Computed values

According to r²SCAN+rVV10, PbZn2SnO6 (R3, no. 146) has a net spin moment of 0.0 μB/atom.
At the r²SCAN+U fit to orders level, Cs9Mn5F24 (P4/mmm, no. 123) (transition: Curie) shows a T_C^MFA (total-energy mapping) of 93 K, a paramagnetic Curie temperature θ_p by total-energy mapping of magnetic orders of -81 K and a magnon bandwidth from energy mapping of 17 meV.
According to GGA-PBE, Pd3Ga (P63/mmc, no. 194) has a V/N of 15 A^3/atom.
At the the learned potential PET-MAD, at its own relaxed structure and not DFT's level, Tl2PtI4 (P21/c, no. 14) shows a mean atomic volume of the MLFF-optimized structure of 37.88 A^3/atom, a MLIP formation energy (MLIP-relaxed structures) of -0.518 eV per atom and a MLIP energy above competing phases (MLIP-relaxed structures) of 10 meV/atom.
According to r²SCAN, NaFe3O2N2 (P21) has a V/N of 12 A^3/atom.
At the r²SCAN+rVV10 level, zircon-type scandium phosphate (I41/amd, no. 141) shows a V/N of 10 A^3/atom. In experiments on ScPO4 (I41/amd), the volume is 10.43 Å³/atom (diffraction).
According to r²SCAN, V2Si (Pnma, no. 62) has a bulk modulus K of 199 GPa.
At the r²SCAN+rVV10 level, Cs2CoO2 (I4/mmm) shows a net spin moment of 0.0 μB/atom.
At the r²SCAN+rVV10 level, Cs3Sb (P63/mmc) shows a V/N of 54 A^3/atom.
At the GGA-PBE level, TaMnB (P-62m) shows a bulk modulus K of 289 GPa.
At the r²SCAN+U level, MnFe2V3O12 (Cc, no. 9) shows a net spin moment of 0.0 μB/atom.
At the r²SCAN+U level, Cr3F7 (C2/c, no. 15) shows a volumetric mass density of 3.29 g/cm^3 and a formation energy with respect to competing phases of 26 meV/atom.
At the r²SCAN level, Hf3NiCu2Al3 (P-62m, no. 189) shows a bulk modulus K of 147 GPa.
At the r²SCAN level, Pt2Mo-type VNi2 (Immm) shows a shear modulus G of 94.6 GPa and a Young's modulus (Y) of 250 GPa.
According to HSE06, Ca2AuBi (Fm-3m, no. 225) has a computed band gap of 0.0 eV.
According to PBE+D3, AgSe2O5 (I-4, no. 82) has a V/N of 19 A^3/atom.